First-principles data

formula	symmetry	case	method	remark	result	experiment
trigonal Ac2SiI2	#164	keeping the Ac2SiBr2 lattice	rev-vdW-DF2	-	⟨dNN⟩ 3.195 Å; I-site bond length averaged over the 3 nearest neighbours 3.301 Å	-
tetragonal Ga4P3Bi	#121	-	LDA	-	volume per atom 22 A^3/atom	-
hexagonal ZnS	#186	at 10 gigapascals	GLLB-SC	-	theoretical bandgap energy 4.2 eV	ZnS (β, F-43m) at ambient pressure: band gap = 3.66 eV
hexagonal CoGe	#194	-	TASK	-	reflectivity at 589 nm 48.26 %; real part of the complex refractive index at 589 nm 1.982; extinction coefficient at 589 nm 2.536; real part of the complex refractive index at 193 nm 1.541; extinction coefficient at 193 nm 2.739	-
rhombohedral SrOsF6	#148	keeping the BaOsF6 lattice	HISS	-	magnetic moment 0.2 μB/atom	-
tetragonal V3Ru2	#123	ε_biax = +2% in the (110) plane	PBEsol	doubtful	strain energy 12.58 meV per atom	-
tetragonal FePt2Ni	#123	ε_biax = +0.75% in the (001) plane	PBEsol	-	volume per atom 13 A^3/atom	-
C5N4	R3c	+3% biaxial strain in the (11-20) plane, other dimensions held	PBEsol+D3(BJ)	-	theoretical bandgap energy 6.0 eV	-
Ag3PO4	P-43n	+1.6% uniaxial strain along [001]	sX-LDA	-	theoretical bandgap energy 1.8 eV	-
orthorhombic SrLi2Pd	#63	-	HSE06	-	bulk elastic modulus 26 GPa	-
HfTaS2Se2	-	two-dimensional structure, ε_biax = +1.2% in plane	r2SCAN	-	⟨dNN⟩ 2.537 Å; out-of-plane distance between the outermost atoms 3.240 Å; shortest Hf–neighbor distance in the first coordination shell 2.542 Å; longest center-to-vertex distance in the Hf coordination polyhedron 2.669 Å	-
Nb2Se3	P21/m	-	PBEsol	-	volume per atom 20 A^3/atom	volume = 20.02 Å³/atom (diffraction)
orthorhombic Si4Ge3Sn	#25	-	GFN1-xTB (tight binding)	-	theoretical bandgap energy 0.0 eV	-
rhombohedral Rb3SbF6	#146	ε_biax = -2% in the (0001) plane	r2SCAN	-	strain energy 3.765 meV per atom; average in-plane normal stress (+ tensile, − compressive) -1.273 GPa	-
1T-SnSe2	P-3m1	-	AM05	-	theoretical bandgap energy 0.5 eV	band gap = 1.0 eV (1T layered hexagonal (trigonal), optical absorption)
La2Te3	Fddd	-	PBEsol	-	ΔEf -1.5 eV/atom	La2Te3 (I-43d): formation enthalpy = -724 kJ/mol (298 K)
cubic Ba2CdSeO6	#225	-	LDA	doubtful: it includes the strain energy of another functional's geometry	ΔEf -2.1 eV/atom	-
kesterite Cu2CdGeSe4	#82	-	r2SCAN	-	ΔEf -0.4 eV/atom	-
tetragonal HfSi5N8	#82	-	evGW0@r2SCAN	-	theoretical bandgap energy 5.1 eV	-
tetragonal IrPdNi4Ge4Si2	#107	ε_biax = +1.6% in the (100) plane	r2SCAN	-	theoretical bandgap energy 0.0 eV	-
monoclinic YScO4	#8	+1% biaxial (001) strain at constant perpendicular cell length	HSE06	doubtful	direction-averaged hole mass mh (harmonic mean) 1.858 m₀	-
orthorhombic Ti3ZrC3	#63	-	PBEsol	-	volume per atom 12 A^3/atom	-
triclinic C7H5NO5	#2	-	r2SCAN+D3(BJ)	-	volume per atom 10 A^3/atom	volume = 10.21 Å³/atom (298 K, diffraction)
rhombohedral Mg2Hg2SSe3	#160	-	PET-OMat-S (machine-learned potential)	-	volume per atom 28 A^3/atom	-